DFT results

compound; space group; system; expt.; theory; computed band gap [eV]
Nb2N; I41/amd; -; Nb2N (hexagonal, P63/mmc): band gap = 0 eV (a metal, no gap); r2SCAN; 0.00
Si6C5Sn; P3m1; at 1 GPa; -; v2-sregTM; 0.00
theta-Al2O3; -; -; band gap = 7.4 eV (θ); HSE06; 6.59
Zr3W3C5; Cm, no. 8; -2% biaxial strain in the (001) plane; -; vdW-DF-cx; 0.00
Mg3Pd4Cd2; P-3m1, no. 164; -; -; HSEsol; 0.00
Zr2Mo2CN3; Imm2, no. 44; +1% uniaxial strain along [010], other dimensions held; -; PBEsol; 0.00
V2NiRu7Si6; Fmm2, no. 42; -2.25% biaxial strain in the (001) plane; -; OFR2; 0.00
CsPbBr3; P4/mbm; -; -; optB86b-vdW; 1.88
Sr2OTe; P4/nmm, no. 129; -; -; PBEsol+D3(BJ); 1.86
TiSi2C3; Cmc2_1, no. 36; -; -; HSE06; 2.25
Ba2YFe3O8; P4/mmm, no. 123; -; -; PBEsol+DMFT; 1.21
C12H14N2O2S4; P2_1/c, no. 14; -; -; HSE06+D3; 2.23
BiGaSO6; P312, no. 149; -; -; DD-r2SCANH; 4.42
FeCoPt2Ni4; P-4m2, no. 115; -; -; r2SCAN; 0.00
Au2Co2TeO6; C2/m, no. 12; on the lattice of Ag2Co2TeO6; -; PBEsol; 0.00
SrTaH7; P2_1/m, no. 11; at 9 GPa; -; LDA; 0.80
GaAlBAs3; Cm, no. 8; -; -; HSE06; 1.37
BaSe; P63mc; -; BaSe (Fm-3m): band gap = 3.7 eV; DD-RSH-CAM; 3.82
CrHfCN; P2_1/c, no. 14; -; -; HSE06; 0.00
LaBi; P4/mmm, no. 123; -; LaBi (NaCl type, Fm-3m): band gap = 0 eV (a metal, no gap); PBEsol+D3; 0.00
Hf5Fe; C2/m, no. 12; +1.5% uniaxial strain along [001]; -; PBEsol; 0.00
Pt3SSe5; P31m, no. 157; +1% uniaxial strain along [11-20]; -; vdW-DF3-opt1; 0.00
Sr2Ta2O7; Cmc2_1, no. 36; -; Sr2Ta2O7 (Cmcm): band gap = 4.6 eV; HSE06; 4.40
C5H5NO3; P-1, no. 2; -; -; HSE06+D3(BJ); 4.59
GeSnO3; Pm-3m; -; -; mBJ; 2.84
MgHg5Se6; R32, no. 155; on the lattice of MgPb5Se6; -; HSE06; 0.00
SrAu4As4; I4/m, no. 87; -; -; HSE06; 0.00
Fe7Al; I4/mmm; +2.4% biaxial strain in the (001) plane; -; PBEsol; 0.00
LaYAl2O6; Imm2; at 12 GPa; -; GW (G0W0 from PBE); 5.93
ordered Cd0.5Zn0.5Te; Pm, no. 6; -; -; TPSSh; 1.65
Ca2N2Br; C2/c, no. 15; +0.5% biaxial strain in the (010) plane; -; PBEsol; 0.00
MgLaNi2Ga2; P-3m1, no. 164; +2.4% biaxial strain in the (0001) plane, other dimensions held; -; r2SCAN; 0.00